First-principles data

HSE06 predicts that vacancy-ordered double perovskite Cs2TeBr6 in Fm-3m has a bulk elastic modulus of 8 GPa. Experimentally, Cs2TeBr6 (Fm-3m) has a bulk modulus of 14 GPa (powder, synchrotron X-ray diffraction to 10.3 GPa in neon).